Calculated properties

Task: estimate the GGA-PBEsol result for ordered Hf₀.₅Zr₂.₅Rh₂Cu [I4mm, no. 107] ((110) in-plane biaxial strain of +4.5%, no out-of-plane cell relaxation).
Answer: theoretical energy gap 0.00 eV

Task: estimate the optB88-vdW result for wolframite-type magnesium molybdate ((001) in-plane biaxial strain of -3.6%, no out-of-plane cell relaxation).
Answer: theoretical energy gap 2.55 eV
Experimentally, MgMoO4 (C2/m) has an optical gap of 4.97 eV (the energy at which the edge's Urbach tails converge, from 100 to 500 K, by optical absorption, on a single crystal).

Q: What does HSEsol give for BaN2 [C2/c] (on the lattice of RaN2)?
A: The theoretical energy gap is 0.00 eV.

Task: estimate the GW (G0W0@HSE06) result for AgCuMgSnTe₄ [I4̄, no. 82] (ε = +2% along [001], all other strain components zero).
Answer: theoretical energy gap 0.83 eV

Q: What does GGA-PBEsol give for Pt₅Zn [Cmmm, no. 65]?
A: The theoretical energy gap is 0.00 eV.

Q: What does B1WC give for ordered Mg₀.₂₅Cd₀.₇₅Te₀.₇₅S₀.₂₅ [Cm, no. 8]?
A: The theoretical energy gap is 1.82 eV.

Task: estimate the BEEF-vdW result for GaAl₃N₃As [P3m1, no. 156] (using the GaAl₃N₃Sb cell parameters).
Answer: theoretical energy gap 0.00 eV

Task: estimate the PBEsol+DMFT result for L12-ordered CoPd₃.
Answer: theoretical energy gap 0.00 eV

Q: What does GFN1-xTB (tight binding) give for PbGe2Si5 [I-42m]?
A: The theoretical energy gap is 0.00 eV.

Q: What does HISS give for Ba₂ZnF₆ [P3̄m1, no. 164] (+0.75% [0001] uniaxial strain)?
A: The theoretical energy gap is 9.42 eV.

Q: What does TASK give for beryllium arsenide (Be₃As₂) [P6₃/mmc, no. 194]?
A: The theoretical energy gap is 1.83 eV.

Task: estimate the PBEsol+DMFT result for AgPdO₂ [Pmmm, no. 47] (using the AgCuO₂ cell parameters).
Answer: theoretical energy gap 0.00 eV

Task: estimate the DD-r2SCANH result for BaSr2ZnSi2O8 [P-3m1] (-2.25% biaxial strain in the (11-20) plane, other dimensions held).
Answer: theoretical energy gap 8.40 eV

Q: What does HSE give for Y₂B₃C [Imm2, no. 44]?
A: The theoretical energy gap is 0.00 eV.

Task: estimate the DFT-LDA result for aluminum orthophosphate (AlPO₄) [P2₁, no. 4] ((001) biaxial strain, ε = -1.2%).
Answer: theoretical energy gap 5.67 eV
Experiment gives unstrained AlPO4 (phase not stated) an optical gap of 8.1 eV.

Task: estimate the r2SCAN+rVV10 result for Cu₂TeI₆ [R3̄, no. 148].
Answer: theoretical energy gap 1.20 eV

Task: estimate the HSE result for ordered In₁.₂₅Ga₀.₂₅Al₀.₅O₃ [P1, no. 1] ((100) biaxial strain, ε = +2%).
Answer: theoretical energy gap 3.24 eV

Task: estimate the HSE result for Ca6HfS8 [Fm-3m].
Answer: theoretical energy gap 3.28 eV

Q: What does HSE give for rock-salt TaC [Fm-3m] (-1.6% biaxial strain in the (110) plane)?
A: The theoretical energy gap is 0.00 eV.

Task: estimate the r²SCAN result for ordered Ba₀.₂₅Ca₀.₇₅Ge₂ [R32, no. 155] (ε = -4.5% along [0001], all other strain components zero).
Answer: theoretical energy gap 0.00 eV

Task: estimate the HSE result for hexagonal tungstic oxide [P6/mmm, no. 191].
Answer: theoretical energy gap 1.78 eV
Experimentally, WO3 (P6/mmm) has a band gap of 2.81 eV (nanostructure, UV-vis diffuse reflectance).

Q: What does vdW-DF3-opt2 give for TiS2 [P42/mnm]?
A: The theoretical energy gap is 0.00 eV.
In the lab, TiS2 (C6, P-3m1) shows an optical gap of 0.7 eV (298 K, Ti1+xS2, x near 0).

Task: estimate the TASK result for Ag₂CuVTe₄ [P4̄2m, no. 111].
Answer: theoretical energy gap 0.73 eV

Task: estimate the HSE result for LuMgNO [P4/mmm] (+3% biaxial strain in the (110) plane, other dimensions held).
Answer: theoretical energy gap 2.19 eV